Computed values

crystal & symmetry & case & method & remark & calculated bandgap energy [eV] & measured \\
\hline
MnGa & P213 & - & HSE06 & - & 0.00 & - \\
AlB2N3 & P3m1 & - & HSE06 & - & 4.40 & - \\
Pb₄SSe₂Te & R3m & -1.5% biaxial strain in the (11-20) plane & vdW-DF-C09 & - & 0.32 & - \\
TiSnS₄ & P3̄m1 & - & HSE06+D3(BJ) & - & 1.22 & - \\
BaAgZn₂ & Fm3̄m & - & PBEsol & - & 0.00 & - \\
BaSrSb₂As₂ & Pm & - & HSE06 & - & 0.00 & - \\
hafnium(IV) selenide & P2₁/c & - & B1WC & - & 1.36 & HfSe2 (P-3m1): band gap = 1.1 eV \\
Sr₂HgP₂ & I4/mmm & - & r²SCAN0 & - & 1.65 & - \\
AgPS₃ & Immm & - & r2SCAN & - & 1.24 & - \\
Ca₂AuAg & P4/mmm & - & HISS+SOC & - & 0.00 & - \\
CuAl₃P₂Se₂ & P4̄m2 & +2% biaxial strain in the (001) plane, other dimensions held & HSE06 & - & 1.97 & - \\
Tl2ThSnS4 & P2/m & - & HISS+SOC & - & 1.35 & - \\
Mg₄HgZnTe₆ & P3m1 & - & HSE06 & - & 1.51 & - \\
Ga3Al4As7 & R3m & - & HISS+SOC & - & 2.11 & - \\
CuScSn & P6₃mc & - & HSE06 & - & 0.00 & - \\
NdHI₂ & P6₃/mmc & on the lattice of LaHI2 & SCAN+rVV10 & doubtful & 0.96 & - \\
Ag2CaSnS4 & I-42m & - & HSE06 & - & 2.17 & - \\
AgAlSeTe & Cc & - & PBEsol & - & 1.02 & - \\
Rb₃RhH₆ & Fm3̄m & -2.4% uniaxial strain along [110] & WC & - & 3.01 & - \\
Mg₂CdZnS₄ & I4̄2m & - & DD-r²SCANH & - & 4.26 & - \\
iridium & R3̄m & - & LDA & - & 0.00 & Ir (Fm-3m): band gap = 0 eV (a metal, no gap) \\
MgZnSe2 & Pmn21 & - & HSE12s & - & 3.03 & - \\
NaIrS₂ & R3m & - & HISS & - & 2.65 & - \\
α-As2Te3 & C2/m & +2% biaxial strain in the (001) plane, other dimensions held & r²SCAN+D3(BJ) & - & 0.47 & unstrained As2Te3 (monoclinic, C2/m): band gap = 1.0 eV (0 K) \\
W₂IrRh₅ & Amm2 & - & HSE06 & - & 0.00 & - \\
BaRuAs & P4/nmm & - & HSEsol & - & 0.00 & - \\
PdNb₂Se₆ & C2/m & - & rVV10 & - & 0.00 & - \\
Sc₂CuAgSn₂S₆ & Cm & -1% uniaxial strain along [100] & CAM-B3LYP & - & 3.82 & - \\
monoclinic Y2O3 & C2/m & - & HSE06 & - & 5.61 & Y2O3 (Ia-3): band gap = 5.6 eV (approximate value) \\
Mg₅ScPd₃Zn₃ & Imm2 & - & HISS & - & 0.00 & - \\
Sn₆SiO₈ & F4̄3m & - & DD-r²SCANH+SOC & - & 2.80 & - \\
TiV₃ & P4/mmm & on the lattice of TiNb3 & PBEsol & - & 0.00 & - \\